Task: estimate the QSGW result for cassiterite (tin(IV) oxide) (r2SCAN-optimized structure).
Answer: theoretical smallest direct gap 4.62 eV
Experiment gives it a band gap of 3.8 eV (rutile, powder, UV-vis-NIR diffuse reflectance).

Q: What does RPBE give for zinc-blende CdTe (F-43m)?
A: The lattice parameter a is 6.719 Å.
As measured, it has a = 6.47 Å (zincblende, 300 K).

Q: What does vdW-DF-cx give for TlInP₂Se₆ (P-1)?
A: The heat of formation is -0.25 eV/atom.

Task: estimate the r²SCAN+D3 result for D019 Sc₃In.
Answer: spin magnetic moment μS on the scandium atom 0.46 μB
Experiment gives Sc3In (P63/mmc) an ordered moment of 0.051 μB (for Sc, magnetisation).

Task: estimate the HSE06 result for HoRh (Pm-3m).
Answer: heat of formation -1.08 eV/atom
When it is measured, the formation enthalpy is -174 kJ/mol (298 K, high temperature calorimetry).

Q: What does r2SCAN give for bcc Fe (Im-3m)?
A: The spin magnetic moment μS on the iron atom is 2.81 μB.
In experiments on it, the ordered moment is 2.2 μB (for Fe, polarized neutron diffraction).

Task: estimate the G0W0 and the Bethe-Salpeter equation, for the lowest exciton, which may be dark or indirect result for Cs₄Ge(P₂Se₆)₂ (Pca2₁) (using the r2SCAN-rVV10 relaxed structure).
Answer: theoretical optical bandgap 2.24 eV
In the lab, Cs4Ge(P2Se6)2 (orthorhombic) shows a band gap of 2.0 eV.

Q: What does PBEsol give for B35 iron monogermanide?
A: The lattice parameter a is 4.900 Å and the c is 3.980 Å.
Measurements on FeGe (P6/mmm) find a = 5.002, c = 4.055 Å (hexagonal B35 (CoSn type)).